Calculations on ScSe (space group Fm-3m) (on the lattice of LaSe) with LDA (remark: without LO-TO splitting) yield a highest-frequency Γ mode without LO–TO splitting of 84 1/cm.
Calculations on TaTiMoP3 (space group P3m1) with GGA-PBEsol (remark: without LO-TO splitting) yield a highest-frequency Γ mode without LO–TO splitting of 412 1/cm.
With GGA-PBEsol, we obtain for NiAs-type NiTe (space group P63/mmc) (remark: without LO-TO splitting) a highest-frequency Γ mode without LO–TO splitting of 215 1/cm.
With GGA-PBEsol, we obtain for Hf2TiC3 (space group P-3m1) (remark: without LO-TO splitting) a highest-frequency Γ mode without LO–TO splitting of 681 1/cm.
Calculations on AlB2-type ScB2 with GGA-PBEsol (remark: without LO-TO splitting) yield a highest-frequency Γ mode without LO–TO splitting of 768 1/cm.
With GGA-PBEsol, we obtain for In2Al2P3As (space group P3m1) (remark: without LO-TO splitting) a highest-frequency Γ mode without LO–TO splitting of 428 1/cm.
Calculations on WIrGe2 (space group Fm-3m) with PET-MAD-S 1.6 (machine-learned potential) (remark: without LO-TO splitting) yield a highest-frequency Γ mode without LO–TO splitting of 206 1/cm.
Calculations on Al4PSb3 (space group R3m) with GGA-PBEsol (remark: without LO-TO splitting) yield a highest-frequency Γ mode without LO–TO splitting of 414 1/cm.
With Stillinger-Weber (force field), we obtain for CdZnS2 (space group P-4m2) (remark: without LO-TO splitting) a highest-frequency Γ mode without LO–TO splitting of 450 1/cm.
Calculations on InAlO3 (space group R3m) with MACE-MPA-0 (machine-learned potential) (remark: without LO-TO splitting) yield a highest-frequency Γ mode without LO–TO splitting of 620 1/cm.
Calculations on Cs2GeF6 (space group Fm-3m) with GGA-PBEsol (remark: without LO-TO splitting) yield a highest-frequency Γ mode without LO–TO splitting of 570 1/cm. In the lab, it shows a highest zone-centre phonon of 614 cm⁻¹ (powder, Raman).
With PET-MAD-S 1.6 (machine-learned potential), we obtain for β-Sn (P = 1.5 GPa) (remark: without LO-TO splitting) a highest-frequency Γ mode without LO–TO splitting of 124 1/cm. In experiments on Sn (beta-Sn, body-centred tetragonal, I41/amd) at ambient pressure, the highest zone-centre phonon is 125.1 cm⁻¹ (300 K, Raman scattering).
With PET-OMAD-S (machine-learned potential), we obtain for matlockite-type BaFCl (space group P4/nmm) (remark: without LO-TO splitting) a highest-frequency Γ mode without LO–TO splitting of 276 1/cm.
With GGA-PBEsol, we obtain for Mo3Ag (space group Pm-3m) (remark: without LO-TO splitting) a highest-frequency Γ mode without LO–TO splitting of 236 1/cm.
Calculations on TiNbCN (space group P4/mmm) with MACE-MPA-0 (machine-learned potential) (remark: without LO-TO splitting) yield a highest-frequency Γ mode without LO–TO splitting of 531 1/cm.
With GGA-PBEsol, we obtain for Ga2AlN3 (space group Imm2) (remark: without LO-TO splitting) a highest-frequency Γ mode without LO–TO splitting of 700 1/cm.
Calculations on Al2PSb (space group P-4m2) with PET-OMAD-S (machine-learned potential) (remark: without LO-TO splitting) yield a highest-frequency Γ mode without LO–TO splitting of 385 1/cm.
With GGA-PBEsol, we obtain for WMo2 (space group I4/mmm) (remark: without LO-TO splitting) a highest-frequency Γ mode without LO–TO splitting of 259 1/cm.
With GGA-PBE, we obtain for hcp Lu (P = 2 GPa) (remark: without LO-TO splitting) a highest-frequency Γ mode without LO–TO splitting of 129 1/cm.
With PET-OMat-S (machine-learned potential), we obtain for WNb (space group Pm-3m) (remark: without LO-TO splitting) a highest-frequency Γ mode without LO–TO splitting of 229 1/cm.
Calculations on anatase (TiO2) (P = 7.5 GPa) with GGA-PBEsol (remark: without LO-TO splitting) yield a highest-frequency Γ mode without LO–TO splitting of 648 1/cm. In experiments on TiO2 (anatase, I41/amd) at ambient pressure, the highest zone-centre phonon is 639 cm⁻¹ (powder, Raman).
Calculations on rock-salt ZrN (space group Fm-3m) (ε_biax = -2% in the (001) plane) with r²SCAN (remark: without LO-TO splitting) yield a highest-frequency Γ mode without LO–TO splitting of 543 1/cm.
With GGA-PBEsol, we obtain for delafossite CuAlO2 (space group R-3m) (remark: without LO-TO splitting) a highest-frequency Γ mode without LO–TO splitting of 756 1/cm. Experimentally, it has a highest zone-centre phonon of 767 cm⁻¹ (delafossite, powder, Raman spectroscopy).
Calculations on SrMg2Bi2 (space group P-3m1) with GGA-PBEsol (remark: without LO-TO splitting) yield a highest-frequency Γ mode without LO–TO splitting of 226 1/cm.
With GGA-PBEsol, we obtain for LiBaBi (space group P6_3/mmc) (remark: without LO-TO splitting) a highest-frequency Γ mode without LO–TO splitting of 319 1/cm.
Calculations on half-Heusler ScAuSn (space group F-43m) with PET-OMAD-S (machine-learned potential) (remark: without LO-TO splitting) yield a highest-frequency Γ mode without LO–TO splitting of 210 1/cm.
Calculations on Cu2O (space group Pn-3m) (ε_[001] = +1.5%, uniaxial) with PBE+D3 (remark: without LO-TO splitting) yield a highest-frequency Γ mode without LO–TO splitting of 652 1/cm. When unstrained Cu2O (cuprite, Pn-3m) is measured, the highest zone-centre phonon is 605 cm⁻¹ (single crystal, infrared reflectance with Kramers-Kronig transformation).
Calculations on NiPtAl (space group I4mm) with PET-OMat-S (machine-learned potential) (remark: without LO-TO splitting) yield a highest-frequency Γ mode without LO–TO splitting of 322 1/cm.
Calculations on half-Heusler MgCuBi (space group F-43m) with PET-OMAD-S (machine-learned potential) (remark: without LO-TO splitting) yield a highest-frequency Γ mode without LO–TO splitting of 193 1/cm.
Calculations on BeCuS2 (space group P-4m2) with GGA-PBEsol (remark: without LO-TO splitting) yield a highest-frequency Γ mode without LO–TO splitting of 577 1/cm.
Calculations on KLaS2 (space group R-3m) (+1.5% biaxial strain in the (0001) plane) with GGA-PBEsol (remark: without LO-TO splitting) yield a highest-frequency Γ mode without LO–TO splitting of 232 1/cm.
Calculations on WGeSi (space group I4mm) with GGA-PBEsol (remark: without LO-TO splitting) yield a highest-frequency Γ mode without LO–TO splitting of 369 1/cm.